DFT results

We ran r2SCAN on GdRuO3 [Pnma] and found that its bulk modulus K is 203 GPa.
When Co2Cu5Ni [R-3m, #166] is calculated with r2SCAN, the bulk modulus K is 181 GPa.
We ran r2SCAN+U on Fe3GaO9Rh2 [R-3c, #167] and found that its bulk modulus K is 209 GPa.
We ran r2SCAN on Co3Mn [Fm-3m, #225] and found that its bulk modulus K is 185 GPa.
When Ba2HfNb4O9 [P4/mmm, #123] is calculated with r2SCAN, the bulk modulus K is 191 GPa.
When Al3O6Rh [R3, #146] is calculated with r2SCAN, the bulk modulus K is 251 GPa.
We ran r2SCAN+U on AlCoFe2In2O10Sc [R3m, #160] and found that its bulk modulus K is 188 GPa.
Measurements on CrB2 (P6/mmm) find a bulk modulus of 240.2 GPa (single crystal, 300 K, rectangular parallelepiped resonance). When chromium diboride (CrB2) [R-3m, #166] is calculated with r2SCAN, the bulk modulus K is 239 GPa.
When Al2Mg19O28V6 [R3, #146] is calculated with r2SCAN+U, the bulk modulus K is 166 GPa.
When Ag2HgGeTe4 [I-42m] is calculated with r2SCAN+D4, the bulk modulus K is 45 GPa.
We ran r2SCAN on B3MnRe6 [P63mc, #186] and found that its bulk modulus K is 339 GPa.
We ran r2SCAN+rVV10 on B4CN4 [P-3m1, #164] and found that its bulk modulus K is 147 GPa.